Calculated properties

HSE03 gives a freestanding sheet of CoIrCl6 (+0.75% biaxial strain in its plane) a computed band gap of 2.2 eV.

EAM (force field) predicts that FePtNi3 [I4mm] (remark: without LO-TO splitting) has a highest zone-center phonon frequency of 300 cm-1.

SevenNet-0 (machine-learned potential) gives Sc2InAlO6 [R3] a lowest optical phonon at the zone centre (negative if imaginary) of 158.5 cm⁻¹.

DFT (LDA) predicts that MnSiSb2 [P3m1] (+1.5% biaxial strain in the (0001) plane) has a lattice constant a of 4.011 Å, a lattice constant c of 7.414 Å, a density of 5.250 g/cm³, a mean distance to the nearest neighbour of 2.562 Å, a shortest distance from Mn to its first shell of neighbours of 2.549 Å and a longest distance from Mn to its first shell of neighbours of 2.560 Å.

PBE+D3 gives Al2PSb [R3m] (at 0.5 GPa) a computed smallest direct gap of 0.391 eV.

LDA+U gives delafossite CuTaN2 a computed band gap of 0.7 eV. In experiments on it, the optical gap is 1.5 eV (powder, diffuse reflectance).

LAK predicts that modified-fluorite RuO2 has a density of states within about 0.4 eV of the Fermi level of 0.445 states/eV per atom.

DFT-PBE predicts that In2GaAsSb2 [P3m1] has an elastic constant C44 of 21.09 GPa, a Poisson's ratio (Hill average) of 0.268, a Vickers hardness (empirical estimate) of 3.504 GPa, a longitudinal speed of sound in a polycrystal of 3.703 km/s, a transverse speed of sound in a polycrystal of 2.085 km/s and an elastic Debye temperature of 217.5 K.

SCAN gives TaNbCN [Pmm2] a volume of 11 Å³/atom.

vdW-DF-cx predicts that Co3In2 [P-3m1] (remark: not the ground state; doubtful) has a density of states within about 0.2 eV of the Fermi level of 1.236 states/eV per atom.

PBE+D3(BJ) gives AlB2N2P [Cm] (-1% uniaxial strain along [001]) (remark: doubtful: the result may have an error that comes from the set-up or the analysis) a longest distance from Al to its first shell of neighbours of 1.872 Å.

DFT-PBEsol gives SrAl2TiO6 [R32] a hole mass (harmonic mean over directions) of 1.349 m_e.